Pd17Se15 (Pm-3m): calculated and measured properties

Density: calculated: DFT (LDA) 8.6 g/cm³; DFT-r2SCAN 8.13 g/cm³ | experiment: 8.34 g/cm³ (X-ray density, X-ray diffraction)
Band gap: calculated: DFT-r2SCAN 0.00 eV; DFT (LDA) 0.00 eV; DFT-HSE06 0.00 eV | experiment: 0 eV (a metal, no gap)
Volume: calculated: DFT-r2SCAN 19.12 Å³/atom; DFT (LDA) 18.05 Å³/atom | experiment: 18.64 Å³/atom (diffraction)
Debye temperature: calculated: DFT-r2SCAN 258 K | experiment: 233.3 K (polycrystal, calorimetric, heat capacity)